scandium antimonide (P2_13) / rev-vdW-DF2 / atomic volume 23 Å3/atom [experiment: ScSb (Fm-3m): volume 25.14 Å³/atom (diffraction)]
Ag7Ni2 (I4/mmm) / PET-OMat-S (machine-learned potential) / atomic volume 16 Å3/atom
IrIn6O12 (R-3), -0.5% strain applied along the [0001] axis / r2SCAN / atomic volume 12 Å3/atom
Ga2B3As3Sb2 (Imm2) / PET-OMat-S (machine-learned potential) / atomic volume 19 Å3/atom
Co2PdPtNi8 (C2/m) / HSE06 (remark: doubtful) / atomic volume 12 Å3/atom
Sr4CaCu (P4/mmm) / r2SCAN / atomic volume 43 Å3/atom
C18H14O2Se2 (P-1), ε_biax = -1.5% in the (010) plane / r2SCAN+D3(BJ) / atomic volume 10 Å3/atom
URuB4 (Cmmm) / MACE-MPA-0 (machine-learned potential) / atomic volume 10 Å3/atom